Calculated properties

compound	space group	system	functional	result	expt.
LaAs3O6	P4332	-	hybrid DFT (HSE06)	enthalpy of formation -1.76 eV atom⁻¹	-
Mn₃GeO₈	Cmmm	temperature: 300	Boltzmann equation in r²SCAN	average phonon linewidth-to-frequency ratio at 300 K from the Boltzmann transport equation with r2SCAN 0.76 %; coherence fraction κC/(κP + κC) at 300 K from r2SCAN BTE calculations 0.97 %	-
Co8As	I4/mmm	-	DFT (r2SCAN)	maximum on-site magnetic moment 1.89 Bohr magnetons; μ_0M_s 1.65 T; spin polarization ratio at the Fermi energy (absolute value) 63 %; energy by which FM order is favored over the best competing order 160 meV per magnetic atom	-
HfMnNi4Ga2	R-3m	-	DFT (r2SCAN)	volumetric mass density 9.80 g/cm^3; energy above the lowest-energy combination of other phases 62 meV per atom; atomisation energy per atom 4.67 eV atom⁻¹; electronic DOS g(EF) 0.50 per eV per atom	-
TlCdSbS₃	Pmn2₁	-	DFT (r2SCAN)	bulk modulus B 20 GPa	-
IrV₇O₁₆	Cmmm	-	r²SCAN+U	V/N 10.0 Å3/atom	-
Tl4Si2Te5Se	C2	-	AMSET without the carriers' screening of phonons (r²SCAN's bands fitted to HSE06's, with spin-orbit coupling)	POP share of the total electron scattering rate at 600 K (pure crystal) 92 %; ratio of the maximum n-type power factor along the best axis to the worst-axis power factor at the same carrier concentration (AMSET, 600 K) 2.2; maximum n-type power factor along the best axis at 600 K (AMSET) 12.1 μW/(cm K²); AMSET n-type conductivity at 600 K for n = 10¹⁹ cm⁻³ 30 S/cm; electron mobility at n = 10¹⁹ cm⁻³ and 600 K (AMSET) 19 cm2/V·s	-
Cs2SnBr2F2	Pnma	(010) surface	DFT (r2SCAN)	surface energy 0.08 J/m2	-
Li₂TiMoO₆	R3	-	r²SCANh, of the electrons alone, at long wavelengths	birefringence 0.416; refractive index 2.071	-
AlGe8Sb	Imm2	-	HSE06, with r²SCAN's spin-orbit correction	calculated photodiode band gap 0.53 eV	-
Y₄Mg₃In₁₄Sn₃N₂₄	P3	-	HSEsol	V/N 14.8 Å3/atom	-
InGe₂Te	P-3m1	-	hybrid DFT (HSE06)	calculated E_gap 0.48 eV	-
(10-10)-oriented Co₃Ir surface	P6₃/mmc	-	DFT (r2SCAN)	surface energy 2.24 J/m2	-
MoCrC₂	P-6m2	-	DFT (r2SCAN)	volumetric mass density 7.65 g/cm^3; energy above the lowest-energy combination of other phases 106 meV per atom; atomisation energy per atom 6.06 eV atom⁻¹; electronic DOS g(EF) 0.26 per eV per atom	-
PbHg₃Ti₄O₁₂	Im-3	-	DFT (r2SCAN)	enthalpy of formation -2.21 eV atom⁻¹	-
PaRe₂Ge	Fm-3m	-	DFT (PBEsol)	bulk modulus B 219 GPa	-
PbCu2SiTe4	I-42m	-	DFT (r2SCAN)	calculated E_gap 0.53 eV	-
TlCdAsSe₃	Pmn2₁	-	r²SCAN+rVV10	enthalpy of formation -0.40 eV atom⁻¹	-
La2MgTiO6	P21/c	-	DFT (r2SCAN)	V/N 12.2 Å3/atom	volume 12.10 Å³/atom (diffraction)
Li₆Cd₅SnSb₄	I-4	-	DFT (r2SCAN)	electronic contribution to the dielectric constant 14.47	-
TiO	P63/mmc	-	Meep, on r²SCAN+U with the gap of HSE06	polarization extinction ratio (PER) of the wire grid at 365 nm 22.3 dB; wire-grid polarizer transmittance at 365 nm 65 %	-
Zn₃Ta₂Se₃	Pmc2₁	wavelength: 555, thickness: 200	DFT (r2SCAN)	b* value 1; chroma C* 1; solar-weighted absorptance of a planar surface 64 %; T_vis (daylight, 200 nm thick film) 0.00 %; width of the photon-energy interval showing hyperbolic behaviour 0.00 eV; reflectance contrast between polarisations at 555 nm 0 points	-
MgCr₂O₄	Fd-3m	temperature: 600	Boltzmann equation in r²SCAN+U	average frequency-normalised phonon broadening at 600 K from r2SCAN+U Boltzmann transport calculations 1.05 %; relative contribution of phonon coherences to the lattice thermal conductivity at 600 K (BTE, r2SCAN+U) 3.23 %	-
TiMoRe₂	Fm-3m	-	DFT (r2SCAN)	Ep,mid/Ep,max of the three principal plasma energies 1; solar-weighted absorptance of a planar surface 36 %; T_vis (daylight, 10 nm thick film) 16 %; localised surface plasmon Q factor (−ε1/ε2) for 633 nm light 0.04; reflectance at 633 nm 59 %; reflectance contrast between polarisations at 633 nm 0 points	-